First-principles data

According to PET-OMat-S (machine-learned potential), Cs2Na3LiAsP (Pm) has a mean atomic volume of 32 Å³/atom.
At the AM05 level, Ba2SH2 (P-3m1) shows a mean atomic volume of 25 Å³/atom.
According to GGA-PBEsol, NiW3B4 (Cm) has a mean atomic volume of 10 Å³/atom.
At the AM05 level, HfTi2Os3Al6 (Imm2) shows a mean atomic volume of 15 Å³/atom.
According to PET-OMAD-S (machine-learned potential), RbBiTe2 (R-3m) has a mean atomic volume of 38 Å³/atom.
According to PET-OMat-S (machine-learned potential), LaScO3 (P2_1/m) has a mean atomic volume of 16 Å³/atom. When LaScO3 (Pnma) is measured, the volume is 13.31 Å³/atom (diffraction).
According to HSE06, MgCd2Zn3Se6 (Cm) has a mean atomic volume of 26 Å³/atom.
According to PET-OMat-S (machine-learned potential), MgIr3 (Imm2) has a mean atomic volume of 15 Å³/atom.
At the r²SCAN level, Cs2CaCl2I2 (I4/mmm) shows a mean atomic volume of 41 Å³/atom.
According to GGA-PBEsol, Ti3Ir2Si3 (P-62m) has a mean atomic volume of 15 Å³/atom.
According to HSE06, SiGe (I212121) has a mean atomic volume of 21 Å³/atom.
According to GGA-PBEsol, TaCoNiCu (Pmmm) has a mean atomic volume of 12 Å³/atom.